Task: estimate the LDA result for TaPtS2Se2 (space group #12).
Answer: mean atomic volume 20.1 Å³ per atom

Task: estimate the PBEsol result for Ni3Sn2Bi2 (space group Cm) (+2% uniaxial strain along [100]).
Answer: calculated band gap 0.00 eV

Task: estimate the PBEsol result for monoclinic zirconia (space group #14) (+2% strain along the [001] axis, no transverse cell relaxation).
Answer: conduction-band effective mass 1.61 m₀

Q: What does r2SCAN give for GaAl2Sb3 (space group #156)?
A: The bulk modulus B_0 is 55 GPa.

Q: What does PBEsol+D3(BJ) give for Se3Cl2 (space group #14) (-2.4% [100] uniaxial strain) (remark: doubtful)?
A: The hole effective mass (harmonic mean over directions) is 1.910 m₀.

Q: What does PBEsol give for Ca3SbN (space group Pm-3m) (-2% uniaxial strain along [110])?
A: The mean atomic volume is 21.9 Å³ per atom.
In the lab, unstrained Ca3SbN (Pm-3m) shows a volume of 22.87 Å³/atom (diffraction).

Task: estimate the r2SCAN result for Ta5NbN6 (space group Pmm2).
Answer: calculated band gap 0.00 eV

Q: What does vdW-DF-cx give for TiSiCSn (space group Pmm2)?
A: The DOS near E_F (about ±0.2 eV) is 0.755 states/eV per atom, the mean carrier speed at the Fermi energy is 2.431 10⁵ m/s, the electron spin polarization in an energy window around E_F is 5.63 % and the largest local spin magnetic moment μ_spin is 0.872 μB.

Task: estimate the r2SCAN+rVV10 result for platinum silicide (space group #186).
Answer: mean atomic volume 19.1 Å³ per atom
When PtSi (Pnma) is measured, the volume is 14.79 Å³/atom (diffraction).

Q: What does PBE give for Pt3Cu3Al2 (space group #166)?
A: The mean atomic volume is 14.8 Å³ per atom.

Task: estimate the PBE result for YLuAl2O6 (space group #164) (biaxially strained by -1.6% in the (0001) plane) (remark: doubtful).
Answer: conduction-band effective mass 0.39 m₀

Task: estimate the PBEsol result for Fe3Co4PtPd4 (space group Pmm2) (-2.25% biaxial strain in the (010) plane).
Answer: magnetic moment 1.44 μB/atom

Task: estimate the LDA result for Pb4SiC3 (space group #156).
Answer: calculated band gap 0.00 eV

Q: What does WC give for rhombohedral barium titanate (space group #160) (biaxially strained by +4.5% in the (0001) plane)?
A: The mean atomic volume is 13.8 Å³ per atom.
In experiments on unstrained BaTiO3 (R3m), the volume is 12.83 Å³/atom (diffraction).

Q: What does PBE give for PtNiGe2 (space group Pmn21) (+1.8% shear strain between [010] and [001])?
A: The DOS near E_F (about ±0.2 eV) is 0.300 states/eV per atom.

Task: estimate the HSEsol result for Al3As2PO12 (space group C2) (+1.6% uniaxial strain along [001]).
Answer: calculated lowest direct bandgap 5.981 eV

Task: estimate the PBE0 result for CdI2-type tin diselenide (external pressure of 1 GPa).
Answer: calculated lowest direct bandgap 2.004 eV
In the lab, SnSe2 (CdI2 type (C6), P-3m1) at ambient pressure shows a smallest direct gap of 1.62 eV (direct transition, optical absorption).

Q: What does PBE give for Rh3AgB4 (space group Pmm2) (+1.5% uniaxial strain along [001], other dimensions held)?
A: The ⟨d_NN⟩ is 2.080 Å, the shortest Ag–X distance (X in the first shell) is 2.376 Å and the maximum first-shell bond length around silver is 2.418 Å.

Q: What does PBE give for lithium orthoplumbate (space group #63) (remark: doubtful: it includes the strain energy of another functional's geometry)?
A: The enthalpy of formation is -1.59 eV/atom.

Task: estimate the PBEsol result for GaB2N2P (space group #156).
Answer: hole effective mass (harmonic mean over directions) 0.376 m₀

Q: What does PBEsol give for BeGeAs2 (space group #160)?
A: The mean atomic volume is 19.6 Å³ per atom.

Q: What does r2SCAN give for ordered InP0.75As0.25 (space group #38)?
A: The minimum optical phonon frequency ω_min at the Γ point (imaginary modes negative) is 48.40 cm-1.

Q: What does SevenNet-0 (machine-learned potential) give for Ti3MoCo2 (space group Fmm2) (remark: without LO-TO splitting)?
A: The highest phonon wavenumber at q = 0 (without LO–TO splitting) is 255 cm-1.

Task: estimate the HSE06 result for BaMnSb2 (space group #139) (biaxially strained by -1% in the (001) plane).
Answer: magnetic moment 0.00 μB/atom

Task: estimate the HSE06 result for an isolated sheet of BiAsSe2Te.
Answer: electron affinity 4.75 eV

Q: What does r2SCAN give for ordered GaAs0.5Sb0.5 (space group #160) (+4.5% strain along the [0001] axis, no transverse cell relaxation)?
A: The DOS near E_F (about ±0.2 eV) is 0.021 states/eV per atom, the total energy per atom referenced to zero strain is 19.83 meV/atom and the uniaxial stress (+ tensile, − compressive) is 5.205 GPa.

Task: estimate the PBE result for double perovskite BYNO (remark: without LO-TO splitting).
Answer: highest phonon wavenumber at q = 0 (without LO–TO splitting) 776 cm-1
Experiment gives Ba2YNbO6 (Fm-3m) a highest zone-centre phonon of 806 cm⁻¹ (powder, Raman).

Task: estimate the r2SCAN result for α-tin (space group #227) (biaxially strained by -1.5% in the (001) plane) (remark: without LO-TO splitting).
Answer: highest phonon wavenumber at q = 0 (without LO–TO splitting) 193 cm-1
Experimentally, Sn (alpha-Sn, diamond structure, Fd-3m) has a highest zone-centre phonon of 197 cm⁻¹ (film, Raman spectroscopy).

Q: What does r2SCAN+rVV10 give for CoNiSn2 (space group #58) (remark: doubtful: it includes the strain energy of another functional's geometry)?
A: The enthalpy of formation is -0.09 eV/atom.

Task: estimate the MEAM (force field) result for hcp copper (biaxially strained by +1% in the (11-20) plane).
Answer: minimum optical phonon frequency ω_min at the Γ point (imaginary modes negative) 103.8 cm-1

Q: What does PBEsol give for an isolated sheet of tungsten ditelluride (+0.8% in-plane biaxial strain)?
A: The ⟨d_NN⟩ is 2.718 Å, the thickness between the outermost atoms is 3.604 Å, the shortest Te–X distance (X in the first shell) is 2.718 Å and the maximum first-shell bond length around tellurium is 2.718 Å.

Q: What does PBE give for TiAl4 (space group R-3m) (on the lattice of CoAl4)?
A: The ρ × λ parallel to the c axis is 20.18 10⁻¹⁶ Ω m².